Computed values

Crystal & Symmetry & System & expt. & Functional & E_f [eV/atom] \\
\hline
Mn₂N₇Zr₆ & #123 & - & - & r2SCAN & -1.56 \\
Rb3Mo2NBr6 & I4/mmm & - & - & r²SCAN+U+rVV10 & -1.18 \\
AgO₃Pt & #227 & - & - & r2SCAN & -0.43 \\
BeB₂ (beryllium diboride) & #216 & - & BeB2 (phase not stated): formation enthalpy = -15.5 kcal/mol, or -0.224 eV/atom (298 K) & PBE & -0.01 \\
Cl₃RbTi & #221 & - & Cl3RbTi (phase not stated): formation enthalpy = -246.6 kcal/mol, or -2.139 eV/atom & r²SCAN+U+rVV10 & -2.05 \\
HoTaOsIr & F-43m & - & - & PBE & -0.33 \\
FeBe & Pm-3m & no spin & - & r2SCAN & 0.28 \\
Ba₂Li₂Te₃ & #166 & - & - & PBE & -1.47 \\
ZrBr2 & P-3m1 & - & ZrBr2 (phase not stated): formation enthalpy = -96.7 kcal/mol, or -1.4 eV/atom (298 K) & PBE & -1.21 \\
CoSO₄·H₂O & #15 & - & formation enthalpy = -1.381 eV/atom (298.15 K, compiled experimental value) & r²SCAN+rVV10 & -1.36 \\
HSSc & #187 & - & - & HSEsol & -1.63 \\
Cs2TiI6 & Fm-3m & - & - & PBE & -1.15 \\
B₂CeNi₃ & #191 & - & - & r2SCAN & -0.38 \\
LiThTe2 & Fm-3m & - & - & PBE & -0.89 \\
MnO (manganese monoxide) & #38 & - & MnO (cubic, Fm-3m): formation enthalpy = -385 kJ/mol (298 K) & r²SCAN+U & -1.90 \\
Ba₃Lu₄O₉ & #146 & - & - & HSE06 & -3.28 \\